At the LDA level, lonsdaleite (C) (-1% equibiaxial strain in (0001)) shows a calculated minimum direct band gap of 5.084 eV. Experimentally, unstrained C (diamond, Fd-3m) has a smallest direct gap of 7.4 eV (298 K).

According to HSE06@PBE, monoclinic ordered MoS0.75SeTe0.25 (Pm) (-0.5% [010] uniaxial strain) has a calculated minimum direct band gap of 1.555 eV.

At the HSE06 level, 1T-HfSe2 shows a calculated minimum direct band gap of 2.149 eV. When it is measured, the smallest direct gap is 2.02 eV (1T, reflectivity).

According to HSE06@PBE, hexagonal GeSb4Te7 (-2.4% equibiaxial strain in (0001)) (remark: doubtful: the step to a band edge, which was taken from another method's bands, may not hold here) has a calculated minimum direct band gap of 0.411 eV.

According to HSE06, trigonal Zr2HfO6 (P-3m1) has a calculated minimum direct band gap of 5.250 eV.

At the MS2 level, triclinic HFeO2 (P-1) (at 6 GPa) shows a calculated minimum direct band gap of 1.166 eV.

According to r2SCANh, CsCl-type CsI (Pm-3m) has a calculated minimum direct band gap of 5.231 eV. In the lab, it shows a band gap of 6.4 eV (host lattice of activated phosphor).

At the rev-vdW-DF2 level, a sheet of Cu2WS4 (+2% biaxial strain in its plane) shows a calculated minimum direct band gap of 1.943 eV.

At the PBEsol level, MgTiO3 (R-3) (on the lattice of MgSiO3) shows a calculated minimum direct band gap of 3.864 eV. As measured, unstrained MgTiO3 (geikielite, R-3) has a band gap of 3.7 eV.

According to PBE, monoclinic ordered In0.5Ga0.25Al0.25P (Cm) (at the lattice parameters of In2GaAlAs4) has a calculated minimum direct band gap of 0.402 eV.

According to PBE, tetragonal ordered Sr0.5Ca0.5TiO3 (P4/mmm) (at the lattice parameters of SrCaHf2O6) has a calculated minimum direct band gap of 1.710 eV.

According to PBEsol+D3, monoclinic ordered CuInS1.5Se0.5 (C2) (-1% equibiaxial strain in (001)) (remark: doubtful: the gap is so narrow that the bands may be crossed or inverted) has a calculated minimum direct band gap of 0.019 eV. Measurements on CuInS1.5Se0.5 (alloy, I-42d) find a band gap of 1.3 eV (film, spray pyrolysis).

At the GW (G0W0@PBE) level, orthorhombic GeSi2 (Imm2) shows a calculated minimum direct band gap of 1.555 eV.

According to HSE06@PBE, a sheet of Bi3Sb3SeS2Te6 (+1.6% biaxial strain in its plane) has a calculated minimum direct band gap of 1.445 eV.

According to HSE06, cubic ordered Sc0.75Al0.25N (P-43m) has a calculated minimum direct band gap of 3.764 eV.

According to PBE, a sheet of MoW3S2Se6 (-3% biaxial strain in its plane) has a calculated minimum direct band gap of 1.522 eV.